Calculated properties

[hybrid DFT (HSE06)] Y2HfC3 in I4/mmm: volume per atom = 15 Å3/atom
[PET-OMat-S (machine-learned potential)] AgCu5 in Cmmm: incompressibility = 132 GPa
[MACE-MPA-0 (machine-learned potential)] ordered Ta0.5Nb0.5Co3Al2 in I4/mmm, -2.25% biaxial (001) strain at constant perpendicular cell length (remark: without LO-TO splitting): top zone-centre optical mode = 413 1/cm
[DFT (PBEsol)] LaY in P4/mmm: polycrystalline transverse sound velocity = 1.896 km s⁻¹, Debye temperature (elastic) = 195.7 K
[HISS] CdCu2PbS2Se2 in Fmm2, constrained to the Cu2CdVS2Se2 lattice (remark: doubtful): calculated band gap = 0.8 eV
[DFT (PBEsol)] LaAgSi in I41md, -2.4% biaxial strain in the (001) plane: density of electronic states g(E) within roughly 0.2 eV on either side of the Fermi level = 0.762 states/eV per atom, energy difference ΔE with respect to the unstrained lattice = 12.12 meV atom⁻¹, half-trace of the in-plane stress tensor (compression negative) = -3.792 GPa
[DFT (LDA)] AgCuTe4Tl2 in I-4: calculated band gap = 0.0 eV
[SevenNet-0 (machine-learned potential)] AuC2Ti4Zn in P-6m2: lowest Γ-point phonon frequency excluding acoustic modes (imaginary reported as negative) = 58.60 1/cm
[PBE0-1/3] ordered Ba2Si0.5Ge0.5O4 in Pmn2_1, under an applied pressure of 16 GPa: calculated band gap = 8.2 eV
[optB86b-vdW] Ga2Al2N3P in Cmm2 (remark: doubtful: the gap is so narrow that the bands may be inverted): effective mass of electrons = 0.27 mₑ
[hybrid DFT (HSE06)] NbPdS2 in P-6m2: volume per atom = 18 Å3/atom
[PET-OMAD-S (machine-learned potential)] ordered In0.5Al0.5P0.25Sb0.75 in R3m (remark: without LO-TO splitting): top zone-centre optical mode = 404 1/cm
[DFT (PBEsol)] Co2PtTi in P4/mmm, -2.25% biaxial strain parallel to (001) (remark: doubtful: the cells may be in different spin or electronic states, so their differences needn't come from the stated change; without LO-TO splitting): top zone-centre optical mode = 282 1/cm
[DFT (r2SCAN)] AlIn5N6 in R3: volumetric mass density = 6.487 g/cc, average nearest-neighbour interatomic distance = 2.043 Å, unit cell dimension a = 6.014 Å, lattice parameter c = 16.80 Å, mean distance between the indium site and the 4 closest atoms = 2.163 Å
[PBEsol+DMFT] Cu2GaMn in Fm-3m: max. long-lived d moment (PM state) = 3.445 μB, largest instantaneous d-shell magnetic moment = 3.596 μB
[AM05] D022 Ni3W: heat of formation = -0.1 eV/atom
[DFT (PBEsol)] CMo2 in P-3m1: volume per atom = 12 Å3/atom
[DFT (r2SCAN)] AgAu3NiSn in R3m (remark: doubtful: the cell and its end members may not have kept one structure): E_mix (ref. AgNi4Sn and AgAu4Sn, both F-43m) = 26.62 meV atom⁻¹
[MACE-MPA-0 (machine-learned potential)] AsIn3P2 in I-4m2 (remark: without LO-TO splitting): top zone-centre optical mode = 313 1/cm
[HSE12s+SOC] C2Hf3P in P-3m1: density of electronic states g(E) within roughly 0.2 eV on either side of the Fermi level = 0.154 states/eV per atom
[DFT (LDA)] In2S3 in C2/m, +3% biaxial strain parallel to (001): volume per atom = 23 Å3/atom; vs measured: unstrained In2S3 (R-3c): volume 21.83 Å³/atom (diffraction)
[DD-RSH-CAM] B2BaGeO6 in R-3, -1.5% [0001] uniaxial strain: calculated band gap = 8.5 eV
[mBEEF] VIrPb in F-43m: volume per atom = 19 Å3/atom
[DFT (r2SCAN)] AlB4N5 in R3m: unit cell dimension a = 2.670 Å, lattice parameter c = 32.84 Å, volumetric mass density = 3.447 g/cc, average nearest-neighbour interatomic distance = 1.568 Å
[SCAN] In2Zr in Fddd: volume per atom = 23 Å3/atom
[hybrid DFT (HSE06)] F2SeTeY2 in C2/m, +1% biaxial (010) strain at constant perpendicular cell length: calculated band gap = 1.6 eV
[DFT (PBEsol)] IrTa7 in Pm-3: volume per atom = 17 Å3/atom
[Stillinger-Weber (force field)] CdHg5S2Te4 in P3m1: second-order elastic constant C44 = 15.67 GPa, isotropic Poisson ratio (VRH) = 0.343, isotropic aggregate VP = 3.066 km s⁻¹, polycrystalline transverse sound velocity = 1.500 km s⁻¹, Debye temperature (elastic) = 160.4 K
[DFT (r2SCAN)] Cu2LaLuO2Se2 in P4mm, -2.4% [100] uniaxial strain: lattice parameter c = 8.873 Å, volumetric mass density = 7.796 g/cc, average nearest-neighbour interatomic distance = 2.360 Å, minimum distance from Se to its nearest neighbors = 2.480 Å, largest Se–ligand distance in the first coordination shell = 2.514 Å, avg. transverse strain εT = 0.733 %
[SG4] Al2GeS in I-42d: heat of formation = -0.3 eV/atom
[DFT (r2SCAN)] ordered Cs0.5K0.5Br0.5I0.5 in R3m, -1% [0001] uniaxial strain (remark: without LO-TO splitting): top zone-centre optical mode = 112 1/cm
[PET-OMat-S+D3(BJ) (machine-learned potential)] AlBaGaSe4 in Ama2, +3% [001] uniaxial strain: volume per atom = 29 Å3/atom